Simulation summary

Crystal	Symmetry	Case	Functional	Remark	Theoretical min. direct gap [eV]	experimental value
K₃Mo₂O₇Br	No. 194	-	HSE03	-	4.057	-
CdZnSSe	Pmm2	-	HSE06@PBE	-	1.760	Cd0.5Zn0.5S0.5Se0.5 (wurtzite, P63mc): band gap = 2.45 eV (film, 300 K, optical transmission)
BiTaO₄	No. 65	-	GW (G0W0 from PBE)	-	2.620	BiTaO4 (P-1): band gap = 3.06 eV (powder, UV-vis diffuse reflectance)
normal spinel Mg₂TiO₄	-	-	HSE06	-	6.340	-
Sn₃SeTe₂	No. 164	-	PBE0	doubtful: the step to a band edge, which was taken from another method's bands, may not hold here	0.285	-
tetragonal perovskite SrZrO₃	-	-	AM05	-	3.755	-
AlB₇N₈	No. 35	-1% uniaxial deformation along [100]	GFN1-xTB (tight binding)	-	2.555	-
GeSi₅	No. 10	P = 3 GPa	LDA	-	0.530	-
Al2PAs	R3m	at 1.5 GPa	WC	-	2.104	-
ordered GaTe₀.₁₂₅Se₀.₈₇₅	No. 156	uniaxial [11-20] strain of +1.5%, laterally clamped	HSE06@PBE	-	1.099	-
RbNaO	No. 129	-	r2SCAN	-	1.416	-
eulytite (Bi₄Si₃O₁₂)	-	-0.8% uniaxial deformation along [001]	PBEsol	-	4.011	unstrained Bi4Si3O12 (I-43d): optical gap = 4.35 eV (single crystal, transmission cut-off wavelength)
CsGaS₂-mC16	-	+0.5% uniaxial deformation along [010]	PBE	-	3.002	-
MgZnO2	R-3m	-	PW91	-	2.818	MgZnO2 (alloy, P63mc): band gap = 4.5 eV (film)
CuAu-ordered Ga₀.₅Al₀.₅N	No. 115	+3% uniaxial deformation along [001]	GW (G0W0 from PBE)	-	3.945	-
YScIn₂Al₂N₆	No. 156	-	HSE06	-	3.115	-
ordered PbS₀.₅Se₀.₅	-	2D form	HSE06@PBE	-	1.693	-
In₂AlGaSe₆	No. 8	-	PBEsol	-	0.797	-
Sr₂InTaO₆	No. 12	+2% biaxial strain parallel to (100)	PBEsol	-	3.781	unstrained Sr2InTaO6 (P21/c): band gap = 3.84 eV (powder, diffuse reflectance)
ZrPN₃	No. 38	-	GW (G0W0 from PBEsol)	-	1.708	-
Y₂O₃	No. 11	-0.75% biaxial strain parallel to (010)	LDA	-	2.605	unstrained Y2O3 (Ia-3): band gap = 5.6 eV (approximate value)
trigonal Se	-	-	MS2	-	1.769	smallest direct gap = 1.95 eV (at an unstated temperature)
TiSiC₂	No. 160	-	PBE	-	1.390	-
WMoSe4	-	sheet	HSEsol	-	1.990	-
CdSiCS	No. 156	-1.5% uniaxial deformation along [0001]	r2SCAN	-	1.438	-
Mg₂Cd₄S₃Se₃	No. 156	P = 8 GPa	HSE06@PBE	-	2.119	-
Cs2Pb2Cl3Br3	Cm	+1.6% biaxial strain in the (100) plane, other dimensions held	HSE06@PBE	-	2.339	unstrained CsPbBr1.5Cl1.5 (alloy, Pnma): band gap = 2.72 eV
ScPb₂BiO₆	No. 225	-	LDA	-	1.549	-
W3MoO12	I4mm	+1% biaxial strain in the (001) plane	HSE06@PBE	-	1.978	-
TiO2	I41/amd	on the lattice of HfO2	vdW-DF	-	1.888	unstrained TiO2 (anatase, I41/amd): smallest direct gap = 3.5 eV
MgTa₂O₆	No. 136	+0.8% uniaxial deformation along [001]	HSE06@PBE	-	4.832	MgTa2O6 (P42/mnm): optical gap = 4.28 eV (at an unstated temperature, from the absorption edge in transmission, on a single crystal)
MgZn₃SSe₃	No. 6	+1% biaxial strain parallel to (001)	PBE0@PBE	-	3.351	-